First-principles data

## BiSbSeTe2 [R3m], Ge substituting for Sb, 1 in 7
PBE results
remark: doubtful: it includes the strain energy of another functional's geometry
substitution energy: 0.48 eV

## cadmium arsenide CdAs, slab cut parallel to the (010) plane, about 8 Å thick, with P for the outermost As
PBE+D4 results
IP: 4.58 eV

## TiMoN2 [P-3m1], neutral B interstitial, 36-atom cell
LDA results
DOS near EF (about ±0.4 eV): 0.299 states/eV per atom

## GeSnSTe [R3m]
HSE06@PBE results
calculated electronic band gap: 0.68 eV

## intermetallic Co3Cu [Pm-3m]
MACE-MPA-0 (machine-learned potential) results
VRH shear modulus G: 88.85 GPa
polycrystalline Young's modulus (Hill): 229.7 GPa
maximum zone-centre phonon frequency ω_max of the modelled cell: 239.9 cm⁻¹
mixing energy relative to Cu and Co in the Fm-3m structure: 124.4 meV per atom
Poisson's ratio (Voigt–Reuss–Hill average): 0.293
longitudinal wave velocity of the polycrystalline aggregate: 5.828 km s⁻¹

## AuCu3-type LuGa3, (111) slab, 4.9 Å film
PBE results
surface energy per unit area: 0.95 J m⁻²

## cadmium tin sulfide CdSnS2 [R3m], 2D slab, 1 layer
revTPSS results
remark: doubtful
electron affinity: 5.27 eV

## 2H-CuScO2 [P63/mmc], (11-20) surface, 6.4 Å film
PBE results
remark: doubtful: it includes the strain energy of another functional's geometry
surface energy per unit area: 1.07 J m⁻²

## LaAuGe [P63mc], Al substituting for Ge, 25% Al
PBE results
DOS near EF (about ±0.4 eV): 0.460 states/eV per atom

## CuInSSe [Cc]
PBE results
VRH shear modulus G: 23.03 GPa
polycrystalline Young's modulus (Hill): 61.14 GPa

## BiSeCl [Pnma], (001) slab, 7.8 Å film
LDA results
remark: doubtful: it includes the strain energy of another functional's geometry
surface energy per unit area: 0.13 J m⁻²

## In3P2Sb [I-4m2], (100) surface, 8.8 Å film
PBEsol results
remark: doubtful: it includes the strain energy of another functional's geometry
surface energy per unit area: 0.53 J m⁻²

## ordered CdTe0.25Se0.75 [P-43m]
PET-OMat-S+D3(BJ) (machine-learned potential) results
V/N: 30.2 Å³/atom

## ThCr2Si2-type BaRu2As2
PBE results
length of lattice vector a: 4.201 Å
lattice constant c: 12.36 Å
D_calc: 7.451 g cm⁻³
average nearest-neighbor distance: 2.652 Å
separation of the closest pair of atoms: 2.441 Å
lab value: a = 4.152, c = 12.25 Å (ThCr2Si2-type tetragonal, 300 K, powder XRD)

## stishovite (SiO2) [P42/mnm], (110) surface, 14.8 Å film
PBEsol results
electron affinity: 4.00 eV
lab value: SiO2 (amorphous): electron affinity = 0.9 eV (298 K)

## scandium gallium aluminum nitride ScGaAlN3 [P3m1], (11-20) slab, 9.2 Å film
PBEsol results
electron affinity: 3.37 eV